Calculated properties

crystal  symmetry  system  observed  functional  result
HfZr2Si3N8  P1  -  -  hybrid DFT (HSE06)  theoretical bandgap 3.8 eV
monoclinic zirconia(010) surface  P2_1/c  slab thickness = 10.4 Å  -  DFT (LDA)  IP 3.9 eV
Ga5P2As3  R3m  -  GaAs0.6P0.4 (alloy, F-43m): band gap = 1.91 eV (300 K)  B3LYP  theoretical maximum gap around the Fermi energy 1.991 eV; theoretical occupied-unoccupied gap 1.991 eV
Ba4Ge2Se4TeS3  Pm  -  -  DFT (r2SCAN)  effective mass of electrons 0.57 m_e